First-principles data

α-GeSe, freestanding sheet, 4L by HSE06@PBE -> theoretical band gap 1.32 eV; vs experimental value: GeSe (Pnma): band gap = 1.26 eV (nanostructure, 4 layers, diffuse reflectance)
heazlewoodite (Ni₃S₂), (10-11) slab, thickness t = 4.1 Å by r²SCAN+rVV10 -> theoretical band gap 0.00 eV; vs experimental value: bulk Ni3S2 (R32): band gap = 0 eV (a metal, no gap)
trigonal CaMg₂Bi₂ (11-20) (P-3m1), thickness t = 4.7 Å by HSE06@PBE -> theoretical band gap 1.69 eV
tetragonal ordered HgSe₀.₈Te₀.₂ (100) (I-4m2), thickness t = 6.6 Å by HSE06 -> theoretical band gap 1.26 eV